Calculated properties

Task: estimate the WC result for Y2RuMg [P4/mmm].
Answer: electronic DOS in a window of about ±0.2 eV centered on the Fermi energy 0.704 states/eV per atom and average Fermi velocity 3.388 10⁵ m/s

Task: estimate the EAM (force field) result for Mo1 Ta4 Ti1 [C2/m] (+1.5% uniaxial deformation along [100]).
Answer: lowest q = 0 optical phonon frequency ν_opt (minus sign if imaginary) 81.13 cm^-1

Task: estimate the HSE06 result for B4 MgSe.
Answer: calculated direct gap Eg,dir 3.640 eV
Experiment gives MgSe (zinc blende, F-43m) a band gap of 4.05 eV (300 K).

Q: What does HSE06 give for Rh1 Ru2 [C2/c] (in the unit cell of Ru2Ni)?
A: The electronic DOS in a window of about ±0.2 eV centered on the Fermi energy is 0.586 states/eV per atom.

Q: What does LDA give for Br1 Ca2 H2 I1 [P4mm] (remark: without LO-TO splitting)?
A: The top zone-centre optical mode is 990 cm^-1.

Task: estimate the PBEsol result for La1 Li1 S2 [R3m].
Answer: CBM effective mass 0.93 mₑ

Q: What does PET-OMat-S (machine-learned potential) give for Mg3Zn3S2Te3Se [Cm] (-2% uniaxial strain along [010])?
A: The volume is 26.9 A^3/atom.

Task: estimate the HISS result for Ag2 Ge1 La1 Si1 [I4mm] (ε_biax = -1.2% in the (001) plane).
Answer: calculated band-gap energy 0.00 eV

Task: estimate the LDA result for Pt2 Rh1 Zn1 [Cmmm] (ε_biax = -1.5% in the (001) plane).
Answer: electronic DOS in a window of about ±0.2 eV centered on the Fermi energy 0.747 states/eV per atom, average Fermi velocity 5.151 10⁵ m/s and mean biaxial stress (tension positive) -7.330 GPa

Task: estimate the HSE06 result for C3 Ir2 N1 Pb4 Pt2 [Fmmm].
Answer: electronic DOS in a window of about ±0.4 eV centered on the Fermi energy 0.292 states/eV per atom

Task: estimate the r2SCAN result for ordered Mg0.5Zn0.5O [Cm].
Answer: formation energy per atom -2.23 eV atom⁻¹

Q: What does LDA give for K1 O3 Ta1 [Cmmm]?
A: The calculated direct gap Eg,dir is 2.758 eV.
Experiment gives K1 O3 Ta1 (Pm-3m) a smallest direct gap of 4.35 eV (single crystal, spectroscopic ellipsometry).

Task: estimate the r2SCAN result for Mg6 O1 S3 Se2 [P1].
Answer: CBM effective mass 0.27 mₑ

Task: estimate the HSE12 result for ordered Cd0.6Hg0.4Se [I-4m2] (+1% uniaxial deformation along [100]).
Answer: calculated direct gap Eg,dir 0.979 eV, ΔE vs. the undeformed cell 0.427 meV/atom and σ (uniaxial, tension positive) 0.474 GPa

Task: estimate the HSE06 result for CdIn2PbO6 [R3].
Answer: calculated band-gap energy 1.76 eV

Task: estimate the LDA result for wurtz-stannite AgCd2GaS4.
Answer: calculated direct gap Eg,dir 0.901 eV
Experimentally, it has a band gap of 2.28 eV (single crystal, 297 K, optical absorption edge).

Q: What does HSE06 give for In4AlGaP2As4 [Cm] (remark: without LO-TO splitting)?
A: The top zone-centre optical mode is 359 cm^-1.

Task: estimate the PBEsol result for Pt1 Rh2 W3 [P3m1].
Answer: (ρλ)_c 17.01 10⁻¹⁶ Ω m²

Task: estimate the r²SCAN+SOC result for Te4 V3 [P6_3/m].
Answer: formation energy per atom -0.33 eV atom⁻¹

Q: What does HSE06 give for CaZn2 [Imma]?
A: The electronic DOS in a window of about ±0.2 eV centered on the Fermi energy is 0.413 states/eV per atom.

Q: What does SevenNet-0 (machine-learned potential) give for ThNF [R-3m] (+0.75% biaxial strain in the (0001) plane)?
A: The lowest q = 0 optical phonon frequency ν_opt (minus sign if imaginary) is 80.78 cm^-1.

Task: estimate the SG4 result for RbAgSe [P4/nmm].
Answer: shear modulus (VRH average) 12.75 GPa, isotropic Young's modulus in the Voigt–Reuss–Hill (VRH) scheme 32.60 GPa, elastic stiffness constant C11 51.68 GPa, elastic stiffness constant C12 8.49 GPa and elastic stiffness constant C13 17.36 GPa

Q: What does r2SCAN give for Al1 Ga1 Hg1 Se1 Te3 [P1]?
A: The formation energy per atom is -0.49 eV atom⁻¹.

Q: What does r²SCAN+SOC give for Ti1 Zn3 [P4/mmm]?
A: The electronic DOS in a window of about ±0.2 eV centered on the Fermi energy is 0.512 states/eV per atom.